First-principles data

[r2SCAN] monoclinic MnRuP (space group No. 14): atomic volume = 12.6 Å^3/atom
[r2SCAN] hexagonal Mg3Ru2PtSn3 (space group No. 189): calculated bandgap = 0.00 eV
[r2SCAN] monoclinic LaCeRu2Sn2 (space group No. 8): volume-normalized absorption cross section of a small nanosphere in water (400–700 nm) = 14 μm²/μm³, volume-normalized absorption cross section of a small nanosphere in water (700–1350 nm) = 4.8 μm²/μm³
[r2SCAN] monoclinic BaAg3As2 (space group No. 12) (remark: metallic, and in good metals electrons carry most of the heat): B/G = 2.54, longitudinal wave speed c_L = 3.59 km s⁻¹, shear sound velocity = 1.82 km s⁻¹, mean acoustic wave velocity = 2.04 km s⁻¹, characteristic Debye temperature Θ = 215 K, minimum lattice thermal conductivity κ_min = 0.50 W m-1 K-1
[HSE06] orthorhombic La4CrOSe6 (space group No. 31): calculated E_g^dir = 1.78 eV
[r2SCAN+rVV10] C10H8N2O6V2Zn (space group P-1): in-plane effective electron mass m*_e,∥ = 9.5 m0, electron DOS mass m_de = 8.2 m0, N_c at 300 K = 5.9e+20 cm^-3, energy of the next conduction band above the lowest one = 0.11 eV, effective mass (holes) = 5.8 m0, in-plane hole effective mass m*_h,∥ = 3.9 m0
[r2SCAN] monoclinic Ca2La2MgTi3O12 (space group No. 14): hole effective mass along b = 1.2 m0, hole effective mass along the c axis = 4.1 m0
[r2SCAN] orthorhombic La6Cu2Zn (space group No. 71): NN Cu–Cu separation = 2.55 Å, minimum lanthanum–copper bond distance d_min = 2.94 Å, minimum lanthanum–zinc bond distance d_min = 3.22 Å
[r2SCAN] cubic ErV2Al20 (space group No. 227): density of states at the Fermi level = 0.34 per eV per atom
[HSE06] rhombohedral WSb3(PO4)6 (space group No. 146): calculated bandgap = 1.14 eV
[HSE06] monoclinic Rb3DyTm2O6 (space group No. 12) (remark: 4f levels left out): calculated bandgap = 5.12 eV
[r2SCAN+U shifted to the HSE06 gap] monoclinic YFeCrO5 (space group No. 14): long-wavelength limit of the optical refractive index n_∞ = 2.26, ε_∞ = 5.09, refractive index at a wavelength of 589 nm = 2.42, long-wavelength refractive-index anisotropy = 0.177, refractive-index anisotropy at 589 nm = 0.219, photon energy hν at the 1 per micron onset of direct absorption = 2.40 eV
[r2SCAN] Fe3Ir5 (space group Cmmm): net magnetization = 0.00 μB per atom
[r2SCAN+rVV10] rhombohedral tin selenide (space group No. 160): E_form = -0.44 eV/atom [experimental value: SnSe (Pnma): formation enthalpy = -91 kJ/mol (298 K, thermochemical tables)]
[r2SCAN] Zr2B (space group C2/m): atomic volume = 17.1 Å^3/atom
[r2SCAN] triclinic K2B10O14(OH)4·H2O (space group No. 2): average Bader charge of K = 0.91 e, average Bader charge of H = 0.65 e, average Bader charge of B = 2.43 e, average Bader charge of O = -1.58 e